First-principles data

## MoTlOCl4 (space group C2), +1.5% biaxial strain in the (100) plane
vdW-DF-C09 results
volume per atom: 22.2 Å³/atom

## Cd5Se4Te (space group I4/mmm)
r²SCAN results
volume per atom: 24.1 Å³/atom

## Pt2MgSi2 (space group C2/m, no. 12)
HSE12 results
volume per atom: 16.3 Å³/atom

## NbIn2CsTe4 (space group I-42m, no. 121)
GGA-PBEsol results
volume per atom: 36.8 Å³/atom

## Na4ZnAs2 (space group R-3m), -1.6% biaxial strain in the (0001) plane
HSE06 results
volume per atom: 26.5 Å³/atom

## Nb4Ti (space group R-3m, no. 166)
TM results
volume per atom: 17.6 Å³/atom

## ordered Zn0.5Cd0.25Hg0.25S0.75Se0.25 (space group Amm2, no. 38), +2.25% biaxial strain parallel to (100)
ωB97X results
volume per atom: 24.0 Å³/atom

## Sn3Ge2 (space group Imm2), at 1 GPa
r²SCAN results
volume per atom: 29.6 Å³/atom

## CdGa2Se4 (space group P-42m)
PET-OMat-S (machine-learned potential) results
volume per atom: 27.0 Å³/atom
experimental value: CdGa2Se4 (I-4): volume 25.28 Å³/atom (diffraction)

## ordered FrMnBr0.5Cl2.5 (space group Amm2, no. 38)
r²SCAN+rVV10 results
remark: not the ground state
volume per atom: 29.3 Å³/atom

## Mn6Se4TeS (space group Cm, no. 8)
GGA-PBEsol results
volume per atom: 24.6 Å³/atom

## Cu3Si4 (space group I4/mmm, no. 139)
r²SCAN results
volume per atom: 13.5 Å³/atom